| Crystal | Symmetry | Case | Functional | Volume [Å³ per atom] | experiment |
|---|---|---|---|---|---|
| HfSi₂C₃ | No. 156 | - | SevenNet-l3i5 (machine-learned potential) | 13 | - |
| PbSiBi₂ | No. 160 | - | rev-vdW-DF2 | 34 | - |
| Sn2OH2 | C2/m | +1.5% biaxial strain in the (010) plane | rev-vdW-DF2 | 17 | - |
| GeO₂ | No. 141 | - | PET-OMAD-S+D3(BJ) (machine-learned potential) | 10 | GeO2 (P42/mnm): volume = 9.22 Å³/atom (diffraction) |
| Zn₃InScO₆ | No. 160 | under uniaxial strain of +3% in the [11-20] direction | PET-OMAD-S (machine-learned potential) | 13 | - |
| B2 AuZn | - | - | DFT-r2SCAN | 16 | volume = 16.23 Å³/atom (diffraction) |
| PtNiGeSi | No. 4 | under uniaxial strain of -0.75% in the [100] direction | DFT (LDA) | 14 | - |
| Sr₂MnO₃Cl | No. 129 | magnetic ordering: ferromagnetic | DFT (LDA) | 15 | Sr2MnO3Cl (P4/nmm): volume = 15.60 Å³/atom (diffraction) |
| ordered Sc₀.₅Ga₀.₅N | No. 123 | +4.5% (001) biaxial strain | DFT-r2SCAN | 11 | - |
| Hf₄ZrC₄N | No. 160 | - | LAK | 13 | - |
| Ga2NP | P3m1 | -0.5% biaxial strain in the (0001) plane | DFT-PBEsol | 15 | - |
| CoNiSi₂P₂ | No. 160 | - | MACE-MPA-0 (machine-learned potential) | 13 | - |
| rutile TiO₂ | No. 136 | -1.5% (001) biaxial strain | Buckingham (force field) | 10 | unstrained TiO2 (P42/mnm): volume = 10.38 Å³/atom (diffraction) |
| B2 HfRu | - | - | revPBE | 17 | volume = 16.90 Å³/atom (diffraction) |
| ordered In₀.₅Ga₀.₅S | No. 160 | - | MACE-MPA-0+D3(BJ) (machine-learned potential) | 24 | - |
| InGa₂BN₄ | No. 156 | external pressure of 4 GPa | DFT-r2SCAN | 11 | - |